Computed values

- Ba6NiCu (space group P-31c): vdW-DF2 cell volume per atom 49.4 Å3/atom
- L10 FeNi: LDA (VWN) net spin moment 1.54 μB/atom [expt.: Fe0.5Ni0.5 (alloy, Fm-3m): saturation moment per atom = 1.65 μB (magnetisation)]
- PtLiRbF6 (space group P312): r2SCANh cell volume per atom 16.4 Å3/atom
- TaNa2CsSe3O (space group Cm): r²SCAN cell volume per atom 29.0 Å3/atom
- Bi3Be4Na (space group R-3m): r²SCAN cell volume per atom 21.9 Å3/atom
- MgCdHgS3 (space group C222): r²SCAN ΔHf -0.88 eV atom⁻¹
- TiSiGe (space group Amm2), +1.5% biaxial strain in the (010) plane: GGA-PBEsol computed Eg 0.00 eV
- Ga4Te2SeS (space group Pm), +2% uniaxial strain along [010], other dimensions held: rev-vdW-DF2 energy relative to the unstrained structure 2.374 meV per atom, uniaxial stress (tension positive) 1.437 GPa
- BiIn2IrO8 (space group Cmmm): TM (remark: doubtful: it includes the strain energy of another functional's geometry) ΔHf -1.21 eV atom⁻¹
- AgAlGeO4 (space group I-4): DD-PBE0 computed Eg 3.29 eV
- Zn2Ag3F7 (space group I4/mmm), at 4 GPa: HSE computed Eg 3.16 eV
- CuSr2Sb (space group Fm-3m): WC (remark: doubtful: the gap is so narrow that the bands may be inverted) reciprocal of the direction-averaged inverse hole effective mass 0.127 m_0